Simulation summary

## tetragonal SnGe2Te3 in P4/mmm, no. 123, at 4 GPa
DFT (r2SCAN) results
volume: 26.7 Å³/atom

## geversite (platinum diantimonide)
MACE-MPA-0 (machine-learned potential) results
volume: 23.4 Å³/atom
measured: volume = 22.28 Å³/atom (diffraction)

## tetragonal zirconium titanate in I-4m2, no. 119
MACE-MPA-0+D3(BJ) (machine-learned potential) results
volume: 13.2 Å³/atom

## orthorhombic Al4As3Sb in Pmm2, no. 25
DFT-PBEsol results
mean electron effective mass: 0.20 m_e

## hexagonal MgAu2Al in P6_3/mmc, no. 194
DFT (r2SCAN) results
volume: 17.9 Å³/atom

## hexagonal lanthanum chloride in P6_3/m, no. 176
DFT-PBEsol results
formation energy: -2.50 eV/atom
measured: formation enthalpy = -1071.1 kJ/mol, or -2.7753 eV/atom (298.15 K)

## Ti3C2Ge in P63/mmc, -2% uniaxial strain along [1-100]
DFT (r2SCAN) results
density of states within about 0.4 eV of the Fermi level: 0.298 states/eV per atom

## Au5Ag6In3 in P3m1, -1.5% biaxial strain in the (0001) plane
DFT-PBEsol results
density of states within about 0.4 eV of the Fermi level: 0.266 states/eV per atom
mean in-plane stress, positive in tension: -2.402 GPa

## monoclinic SnSi2Ge3 in Cm, no. 8, Cm order with 44% unlike pairs
DFT (LDA) results
volume: 22.6 Å³/atom

## trigonal SnMoS2Se2 in P3m1, no. 156, +0.8% biaxial strain in the (0001) plane
PBE+D3(BJ) results
strain normal to the (0001) plane: -0.726 %

## orthorhombic Na6Cl5Br in Cmmm, no. 65, -1.5% biaxial strain in the (010) plane
rev-vdW-DF2 results
mean electron effective mass: 0.38 m_e

## Ti4W2CN in P-3m1
SevenNet-0 (machine-learned potential) results
elastic constant C44: 47.32 GPa
Poisson's ratio (Hill average): 0.367
longitudinal speed of sound in a polycrystal: 5.787 km/s
transverse speed of sound in a polycrystal: 2.656 km/s
elastic Debye temperature: 376.0 K

## tetragonal BaGa2ZrO6 in P4/mmm, no. 123
rSCAN results
volume: 11.3 Å³/atom

## ScNbCo2Sn2 in R3m
PET-OMat-S (machine-learned potential) results
shear modulus (Hill average): 39.98 GPa
Young's modulus (Hill average): 107.3 GPa
elastic constant C11: 164.4 GPa
elastic constant C12: 86.72 GPa
elastic constant C13: 93.82 GPa
elastic constant C33: 144.8 GPa

## CdI2-type hafnium diselenide
rev-vdW-DF2 results
bulk modulus: 35 GPa

## WSe2, sheet, +2% biaxial strain in its plane
GFN1-xTB (tight binding) results
remark: without LO-TO splitting
highest zone-center phonon frequency: 302 cm-1